Q: What does PBE+D3(BJ) give for a two-dimensional crystal of monoclinic ordered In0.5Ga0.5Se [Cm] (2-layer-thick film)?
A: The calculated electronic band gap is 1.21 eV.

Task: estimate the PBE+D3(BJ) result for a two-dimensional crystal of monoclinic ordered W0.5Mo0.5O2 [Cm] (1-layer slab).
Answer: cleavage energy Ecl 0.45 J/m2

Task: estimate the revPBE result for B2 CsCl.
Answer: harmonic mean of the directional hole effective masses 1.403 mₑ

Q: What does MACE-MPA-0 (machine-learned potential) give for a trigonal Ge5Sn(11-20) slab [P3m1] (8.2-Å-thick slab passivated with hydrogen)?
A: The surface energy γ relative to the bulk crystal and gas-phase H2 is 0.314 J/m2.

Q: What does LDA give for zinc-blende HfC [F-43m]?
A: The atomic volume is 15.2 Å³ per atom.

Task: estimate the PBE result for a rhombohedral ordered Cs0.5K0.5Br(11-20) slab [R-3m] (t_film = 9.9 Å).
Answer: ionization energy 5.45 eV

Q: What does HSE06 give for a rhombohedral Al2NP(11-20) slab [R3m] (t_film = 3.4 Å)?
A: The calculated min. direct gap is 3.772 eV.

Task: estimate the HSE06@PBE result for the (110) surface of zinc-blende SnC [F-43m] (7.1 Å film, hydrogen-capped).
Answer: ionization energy 5.03 eV

Q: What does PBE+D3(BJ) give for a sheet of rhombohedral Bi2Se3 [R-3m] (3 layers)?
A: The electron effective mass is 0.10 mₑ.

Q: What does HSEsol give for a sheet of BiSbSe3 [R3m] (1 layer)?
A: The calculated min. direct gap is 1.445 eV.

Q: What does PBE give for the (100) surface of Ag4TiS4 [I-42m] (11.8 Å film)?
A: The ionization energy is 5.68 eV.

Task: estimate the r2SCAN result for SnSi2Ge3 [Pmn21].
Answer: lattice parameter a 4.051 Å, b lattice parameter 12.21 Å, unit-cell edge length c 5.707 Å, density ρ 4.619 g/cc, average nearest-neighbor distance ⟨dNN⟩ 2.430 Å and minimum interatomic distance excluding H atoms 2.384 Å

Q: What does PET-OMat-S (machine-learned potential) give for a rhombohedral CrLiSSe(11-20) slab [R3m] (t_film = 3.6 Å)?
A: The surface energy γ is 0.47 J/m2.

Q: What does HSE06@PBE give for wolframite-type WMgO4 [P2/c]?
A: The calculated electronic band gap is 5.17 eV.
In experiments on it, the band gap is 4.06 eV (wolframite, direct, optical absorption).

Q: What does HSE03 give for the (010) surface of Al2InGa3Sb6 [Cm] (6.6 Å film)?
A: The calculated min. direct gap is 0.763 eV.

Task: estimate the HSE06@PBE result for a rubidium-for-potassium substitution (8-fold site) in NbK₃O₈ [I-42m, #121] (on 1 of 12 sublattice sites).
Answer: calculated widest band gap in the vicinity of the Fermi level 5.156 eV and calculated E_LUMO − E_HOMO 5.156 eV

Q: What does LDA give for a neutral S_{Se} center (site 1 of 3) in trigonal ordered MoS0.5Se1.5 [P3m1] (24-atom host supercell)?
A: The calculated widest band gap in the vicinity of the Fermi level is 0.741 eV and the calculated E_LUMO − E_HOMO is 0.741 eV.

Task: estimate the MACE-MPA-0 (machine-learned potential) result for cubic ordered Cs0.5Rb0.5CdBr3 [Fm-3m].
Answer: Voigt–Reuss–Hill shear modulus 11.52 GPa, Hill Young's modulus EH 29.65 GPa, maximum phonon frequency at Γ (simulation cell) 173.9 1/cm, Hill-averaged Poisson ratio 0.287, longitudinal acoustic velocity (polycrystalline average) 2.994 km/s and transverse wave speed cT in a polycrystalline solid 1.636 km/s

Q: What does PET-OMAD-S (machine-learned potential) give for a neutral Va_{Si} center (5-fold site) in tetragonal Sc4BaSi3 [P4/mmm] (32-atom cell, μi = μi(pure element))?
A: The energy of formation is 2.43 eV.

Q: What does PBE give for a neutral Va_{Rb} center in rhombohedral LaRbS2 [R-3m] (in-plane strain: -2% biaxial, plane: (0001), cell size: 28 atoms, μi = μi(pure element))?
A: The energy of formation is 3.36 eV.

Q: What does r2SCAN give for an orthorhombic ordered Zr0.5Ti0.5C(010) slab [Pmmn] (t_film = 4.5 Å)?
A: The work function is 3.18 eV.

Q: What does r2SCAN give for a Z-phase CrNbN(100) slab (t_film = 4.5 Å) (remark: doubtful: it includes the strain energy of another functional's geometry)?
A: The surface energy γ is 3.35 J/m2.

Q: What does r2SCAN give for orthorhombic Ga3InNAs3 [Pmm2]?
A: The calculated electronic band gap is 0.00 eV.

Q: What does PBE give for an O_{N} center (next to 3 In and 1 Sc) in monoclinic ordered In0.5Sc0.25Al0.25N [Pm] (doped with 12.5% oxygen)?
A: The calculated widest band gap in the vicinity of the Fermi level is 0.764 eV and the calculated E_LUMO − E_HOMO is 0.000 eV.

Q: What does PBE give for a neutral Al vacancy (site 2 of 3) in Ga2Al3Sb5 [Cm] (30-atom cell) (remark: doubtful: the moment doesn't fit the electron count, so bands are partly filled on this k-mesh)?
A: The net μ_spin per cell is 0.533 μB and the largest local magnetic moment (spin contribution) is 0.045 μB.

Task: estimate the LDA result for a neutral Va_{In} center (site 2 of 4) in monoclinic ordered In0.8Ga0.2As [Cm] (30-atom host supercell).
Answer: calculated E_LUMO − E_HOMO 0.000 eV

Task: estimate the HSE06@PBE result for 2H-MoTe2.
Answer: calculated min. direct gap 1.528 eV
When MoTe2 (P63/mmc) is measured, the smallest direct gap is 1.03 eV (room-temperature photoluminescence).

Q: What does optB88-vdW give for a rhombohedral ordered Ga0.8Al0.2As(11-20) slab [R3m] (t_film = 8.1 Å)?
A: The ionization energy is 5.05 eV.

Task: estimate the PBE result for a neutral Sb_{Al} center in rhombohedral ordered Ga0.5Al0.5P0.5Sb0.5 [R3m] (28-atom host supercell).
Answer: density of states within about 0.4 eV of the Fermi energy 0.112 states/eV per atom

Task: estimate the PBEsol result for orthorhombic ordered Ta0.5Nb0.5N [Pmm2].
Answer: calculated electronic band gap 0.00 eV

Task: estimate the optB88-vdW result for a two-dimensional crystal of orthorhombic V2O5 [Pmmn] (1-layer slab).
Answer: electron affinity χ 6.86 eV
Measurements on V2O5 (Pmmn) find an electron affinity of 6.46 eV.

Task: estimate the PBE+D3 result for a rock-salt RbCl(001) slab (t_film = 16.3 Å) (remark: doubtful: it includes the strain energy of another functional's geometry).
Answer: surface energy γ 0.20 J/m2